## MgAl2S4 (space group I-42m), no spin
r²SCAN results
atomic volume: 21.9 Å3/atom
lab value: MgAl2S4 (Pnma): volume 19.10 Å³/atom (diffraction)

## LiNbN2 (space group P21/m)
r2SCANh results
magnetization M: 0.00 μB/atom

## rhombohedral magnesium orthotellurate (space group R3̄)
HSE results
theoretical electronic band gap: 5.10 eV

## trigonal Ti₃Pt₃BeSb₂ (space group P3m1)
r²SCAN results
theoretical electronic band gap: 0.17 eV

## rhombohedral Ba₂Pt₃O₈ (space group R3̄m)
GGA-PBE results
atomic volume: 15.9 Å3/atom

## Ni7O8 (space group Fm-3m)
r2SCAN+U results
site magnetic moment (max.): 1.66 μB
net magnetization: 0.00 T
energy change from FM to the most stable non-FM ordering: -106.6 meV per magnetic atom

## Rb3NaHf2S6 (space group C2/m)
r²SCAN results
heat of formation: -1.71 eV/atom

## orthorhombic Th₂HfPt₃Sn₃ (space group Imm2)
HSE results
theoretical electronic band gap: 1.03 eV

## monoclinic NaScV₃O₅ (space group P2/m)
r2SCAN+U results
site magnetic moment (max.): 2.19 μB
net magnetization: 0.00 T
energy change from FM to the most stable non-FM ordering: -276 meV per magnetic atom

## monoclinic Zr₂Se₅S (space group Pm)
r2SCAN+rVV10 results
density ρ: 5.40 g/cm3
decomposition energy (negative if stable): 8 meV/atom
cohesive energy (E_coh): 4.85 eV/atom

## monoclinic MgCoSi₂O₆ (space group C2/c)
r2SCAN+U results
density ρ: 3.81 g/cm3
decomposition energy (negative if stable): 10 meV/atom

## tetragonal Rb₂NiPdF₆ (space group P4/mmm), transition: Néel
r2SCAN linear response, Monte Carlo results
Néel point calculated by the linear-response method: 506 K